| crystal | space group | theory | result | observed |
|---|---|---|---|---|
| RbIn2Te4 | P-1 | DFT-HSE06 | calculated minimum direct band gap 1.48 eV | - |
| triclinic Li₃AgMgBeAl₄Se₂S₈ | No. 1 | r²SCANh | calculated minimum direct band gap 4.27 eV; bandgap calculated with spin–orbit coupling (SOC) 4.26 eV; crystallographic density Dx 2.79 g/cm^3; decomposition energy ΔEd (compound minus competing phases) 36 meV/atom | - |
| monoclinic NbReO₆ | No. 11 | DFT-HSE06 | calculated minimum direct band gap 2.17 eV | - |
| orthorhombic KNbTeO₆ | No. 46 | DFT-r2SCAN | calculated minimum direct band gap 3.37 eV | - |
| monoclinic GaAl₅O₉ | No. 12 | DFT-HSE06 | calculated minimum direct band gap 6.17 eV; bandgap calculated with spin–orbit coupling (SOC) 5.99 eV | - |
| HfGe(PO4)2 | C2 | DFT-HSE06 | calculated minimum direct band gap 5.09 eV; bandgap calculated with spin–orbit coupling (SOC) 5.03 eV; crystallographic density Dx 3.38 g/cm^3; decomposition energy ΔEd (compound minus competing phases) 39 meV/atom | - |
| orthorhombic BaZnH₄ | No. 62 | DFT-HSE06 | calculated minimum direct band gap 4.05 eV | - |
| AuInS2 | R-3m | DFT-r2SCAN | calculated minimum direct band gap 1.48 eV; bandgap calculated with spin–orbit coupling (SOC) 1.26 eV | - |
| 2H-molybdenum sulfide selenide | No. 186 | DFT-HSE06 | calculated minimum direct band gap 1.96 eV; bandgap calculated with spin–orbit coupling (SOC) 1.35 eV | MoSeS (P3m1): band gap 1.96 eV (film, 1 layer, 13 K, scanning tunnelling spectroscopy) |
| tetragonal SrMgBe₄N₄ | No. 103 | DFT-HSE06 | calculated minimum direct band gap 3.36 eV; bandgap calculated with spin–orbit coupling (SOC) 3.15 eV; crystallographic density Dx 2.83 g/cm^3; decomposition energy ΔEd (compound minus competing phases) 160 meV/atom | - |
| rhombohedral RbInO₂ | No. 166 | DFT-HSE06 | calculated minimum direct band gap 3.82 eV; crystallographic density Dx 6.23 g/cm^3 | - |
| orthorhombic SbO(AsO₄) | No. 62 | DFT-HSE06 | calculated minimum direct band gap 3.41 eV; bandgap calculated with spin–orbit coupling (SOC) 3.39 eV | - |